{"compound": "anatase titania", "method": "r²SCAN", "calculated direct gap Eg,dir [eV]": 2.876, "experimental value": "smallest direct gap 3.98 eV (anatase, experiment quoted from earlier work)"}
{"compound": "B3PAsSb", "space_group": "P3m1", "system": "at 2 GPa", "method": "GW (G0W0 from PBEsol)", "calculated direct gap Eg,dir [eV]": 2.203}
{"compound": "Cs3RbAg2Bi2", "space_group": "Pm", "method": "LC-ωPBE", "calculated direct gap Eg,dir [eV]": 5.279, "Hill-averaged shear modulus GH [GPa]": 6.33, "polycrystalline Young's modulus (Hill) [GPa]": 16.69, "ν_VRH": 0.319, "polycrystalline longitudinal elastic wave velocity vl [km s⁻¹]": 2.085, "vt (polycrystal) [km s⁻¹]": 1.075}
{"compound": "strontium zinc oxide (SrZnO2)", "space_group": "Cmcm", "method": "GGA-PBEsol", "calculated direct gap Eg,dir [eV]": 2.118, "experimental value": "SrZnO2 (Pnma): band gap 3.95 eV (nanostructure, optical absorption edge)"}
{"compound": "calcium magnesium oxide (CaMgO2)", "space_group": "P4/nmm", "method": "HSE", "calculated direct gap Eg,dir [eV]": 4.599}
{"compound": "ZnAlSbS", "space_group": "R3m", "method": "r²SCAN", "calculated direct gap Eg,dir [eV]": 0.223}
{"compound": "NaCdIrH6", "space_group": "F-43m", "system": "at 2.5 GPa", "method": "HLE17", "calculated direct gap Eg,dir [eV]": 4.462}
{"compound": "Ba2SnPbO6", "space_group": "C2/m", "method": "TPSS", "calculated direct gap Eg,dir [eV]": 0.559}